First-principles data

TlCu3S2 (C2/m, #12) by HSE06 → volume per atom 19 Å³/atom
3R-MoSe2, +1% [1-100] uniaxial strain by GFN1-xTB (tight binding) → volume per atom 20 Å³/atom
Li2MgZnAs2 (P-4m2, #115) by MACE-MPA-0 (machine-learned potential) → volume per atom 19 Å³/atom
Zr2SnS2Se4 (P3m1), +1.2% uniaxial strain along [11-20] by LDA → volume per atom 23 Å³/atom
LiBaBi (P63/mmc) by PET-MAD-S 1.6 (machine-learned potential) → volume per atom 34 Å³/atom
TiMo2AlC2 (P63/mmc) by PBEsol → volume per atom 12 Å³/atom
ordered Mg0.5Hg0.5Se (C2/m, #12) by r²SCAN → volume per atom 25 Å³/atom
Cu3TaSe2Te2 (Cmm2) by PBEsol → volume per atom 24 Å³/atom
In4AuSb5 (I-4) by r²SCAN → volume per atom 34 Å³/atom
trigonal Mg3As2 by WC → volume per atom 21 Å³/atom [measured: Mg3As2 (Pn-3m): volume 22.70 Å³/atom (diffraction)]
Ni2PdSn (Cmcm, #63) by MACE-MPA-0 (machine-learned potential) → volume per atom 14 Å³/atom
LiZrIrSi (F-43m) by r²SCAN → volume per atom 15 Å³/atom
Mg2Ge3S3Se2 (R-3m) by r²SCAN → volume per atom 20 Å³/atom
BaPtP (P-6m2, #187) by r²SCAN → volume per atom 24 Å³/atom
Sc6TeS12 (R-3) by SOGGA → volume per atom 20 Å³/atom
MgIr3 (Imm2) by PBEsol → volume per atom 14 Å³/atom
CaInP (P3m1, #156) by PBEsol+D3(BJ) → volume per atom 24 Å³/atom
perovskite-type LaRh3B by BLYP → volume per atom 17 Å³/atom [measured: volume 15.27 Å³/atom (diffraction)]
KH2I (P2_1/m, #11) by HSE06+D3 → volume per atom 29 Å³/atom
ZrTe2 (R-3m, #166), (0001)-plane biaxial strain: -0.5% by BEEF-vdW → volume per atom 33 Å³/atom
Fe2AlSi (P4/mmm, #123), (100)-plane biaxial strain: -3.6% by PBEsol → volume per atom 10 Å³/atom
Ga4BSb5 (Imm2) by PET-OMAD-S (machine-learned potential) → volume per atom 26 Å³/atom
Ti2NbIr (Ama2, #40) by PET-OMAD-S (machine-learned potential) → volume per atom 16 Å³/atom
CuGa2AsS2 (I-4m2, #119), +2% [100] uniaxial strain by HSE06 → volume per atom 20 Å³/atom
Y2CuGa (P4/mmm, #123) by MS2 → volume per atom 22 Å³/atom
Lu2BiSbO6 (R3), -1% biaxial strain in the (0001) plane by PBEsol → volume per atom 15 Å³/atom
InAl2NAs2 (Cm, #8) by r2SCAN-L → volume per atom 19 Å³/atom
AlGaN2 (Cmmm) by HSE06 → volume per atom 11 Å³/atom
LuNi4Al (F-43m, #216) by HSE06 → volume per atom 13 Å³/atom
Ta2WCu (Fm-3m) by LDA → volume per atom 16 Å³/atom
Sn4Se5 (I4/m, #87) by MACE-MPA-0 (machine-learned potential) → volume per atom 28 Å³/atom
VRuIr2O8 (Immm, #71) by PBEsol (remark: doubtful) → volume per atom 10 Å³/atom